Formula & Symmetry & System & Method & Remark & Calculated band gap [eV] & experiment \\
\hline
Ga4PAsSb2 & No. 25 & - & PBEsol & - & 0.16 & - \\
rock-salt magnesia & - & - & LDA (VWN) & - & 4.78 & band gap 7.8 eV (magnesia) \\
Ga6PAs4Sb & P3m1 & - & HSE06 & - & 0.39 & - \\
SnSi3 & No. 156 & biaxially strained by +1.5% in the (0001) plane & LDA & - & 0.00 & - \\
8H-silicon carbide & - & under 6 GPa pressure & WC & - & 1.72 & SiC (8-layer polytype, P63mc) at ambient pressure: band gap 2.8 eV (optical) \\
H3S2 & No. 1 & - & r²SCAN+D3(BJ) & - & 3.88 & - \\
CrRh4CuGa2 & No. 123 & under 7.5 GPa pressure & HSE06 & - & 0.00 & - \\
Sn2GeSi2 & R-3m & +1.6% biaxial strain in the (0001) plane & r²SCAN+SOC & - & 0.00 & - \\
Ca2CdWO6 & No. 87 & under 6 GPa pressure & WC & - & 2.80 & - \\
HfMoSi2C4 & No. 156 & biaxially strained by +2% in the (0001) plane & LDA+SOC & - & 0.00 & - \\
stannite Cu2HgSnSe4 & - & uniaxial [110] strain of +1% & PBEsol & - & 0.00 & unstrained Cu2HgSnSe4 (stannite, I-42m): band gap 0.17 eV (300 K, direct) \\
HfRu2Al & No. 166 & - & PBEsol & - & 0.00 & - \\
TiSnS2Te2 & No. 156 & with the lattice vectors of ZrSnS2Te2 & HSE12s & - & 0.00 & - \\
τ-manganese aluminum & - & uniaxially strained by +1% along [100], zero transverse strain & HISS & - & 0.00 & - \\
Na3VH6 & No. 148 & - & HSE06 & doubtful: the run may have ended in a false, metastable or unconverged electronic or spin state & 0.00 & - \\
LaFBr2 & No. 194 & uniaxial [11-20] strain of +0.75% & DSH & doubtful: the result may owe much to the strain of another method's geometry & 6.44 & - \\
LaNi2AsN & No. 63 & - & HSE06 & - & 0.00 & band gap 0 eV (metallic, no gap) \\
LaZn3 & No. 194 & with the lattice vectors of LaAl3 & mBEEF & - & 0.00 & - \\
Sr2LaTaO6 & No. 148 & - & HSE06 & - & 5.20 & - \\
Nb4N3 & No. 166 & - & HSE06 & - & 0.00 & Nb4N3 (tetragonal, I4/mmm): band gap 0 eV (a metal, no gap) \\
Pb3W2N6 & No. 139 & - & HSE06 & - & 0.00 & - \\
HfW5Ga2 & No. 115 & - & HSE12s & - & 0.00 & - \\
Sr4SbPBr2 & No. 119 & - & mBEEF & - & 1.89 & - \\
KNaZn2As2 & No. 164 & with the lattice vectors of KNaZn2P2 & LDA & - & 0.74 & - \\